Simulation summary

| crystal | space group | system | functional | remark | result | observed |
|---|---|---|---|---|---|---|
| PbZnHgTe3 | Imm2, orthorhombic | - | HSE06@PBE | - | calculated band gap 0.9 eV | - |
| hexagonal WSi2 | P6_222, hexagonal | -3.6% biaxial strain in the (0001) plane, other dimensions held | PET-OMat-S (machine-learned potential) | - | E_strain 61.18 meV/atom; average in-plane stress (σxx + σyy)/2 (tensile > 0) -22.40 GPa | - |
| MnSbO3 | R3m | - | MACE-MPA-0 (machine-learned potential) | - | mean atomic volume 13 Å3/atom | - |
| Ti2VIr3 | P3m1 | at 6 GPa | SevenNet-0 (machine-learned potential) | - | mean atomic volume 15 Å3/atom | - |
| Mg2Cd2SeTe3 | Cm, monoclinic | -0.8% uniaxial strain along [001] | r2SCAN meta-GGA | - | E_strain 0.277 meV/atom; uniaxial stress (+ tensile, − compressive) -0.307 GPa | - |
| MnPtSb | P4_2/mmc, tetragonal | - | DFT (PBEsol) | - | magnetic moment per atom 1.5 μB/atom | MnPtSb (F-43m): saturation moment per atom 1.38 μB |
| HfZrO4 | Pc, monoclinic | +0.5% biaxial strain in the (001) plane | PET-OMat-S (machine-learned potential) | - | E_strain 0.786 meV/atom; average in-plane stress (σxx + σyy)/2 (tensile > 0) 2.186 GPa | - |
| Cs2CuSbBr6 | P4/mmm | - | DFT (PBEsol) | doubtful | mean density of states in a window of roughly ±0.2 eV centred on EF 0.182 states/eV per atom | - |